CoPd₄ (I4/m), FM ordering; r²SCAN (remark: doubtful: it includes the strain energy of another functional's geometry); ΔEf: 0.00 eV atom⁻¹
As₂Cu₃La (P3̄m1), fixed LaCu₃P₂ cell; HSE; electronic DOS in a window of about ±0.2 eV centered on the Fermi energy: 0.048 states/eV per atom
CGe₂MoWY₂ (Cm), under uniaxial strain of -3% in the [001] direction; r²SCAN; cell volume per atom: 17.9 Å³/atom
AlSiTe3 (C2/m); PBE0; calculated direct band gap: 2.463 eV
Mn₃SeTe₃Zn (P3m1), fixed Cd₃ZnSeTe₃ cell; r²SCAN; average nearest-neighbor distance: 2.712 Å; mean distance d_avg of the 4 nearest atoms from the Mn site: 2.758 Å
Mo3GeSi5 (I4mm), +1% biaxial strain in the (110) plane; PET-OMAD-S (machine-learned potential); ΔE vs. the undeformed cell: 4.038 meV atom⁻¹; direction-averaged in-plane stress σip (positive for tension): 4.637 GPa
Co₃Ta (R3̄m); PET-OMat-S (machine-learned potential); cell volume per atom: 12.0 Å³/atom; vs lab value: volume = 12.21 Å³/atom (diffraction)
In₂Ir₂MgNiTi₃ (Amm2); r2SCAN+rVV10; cell volume per atom: 16.1 Å³/atom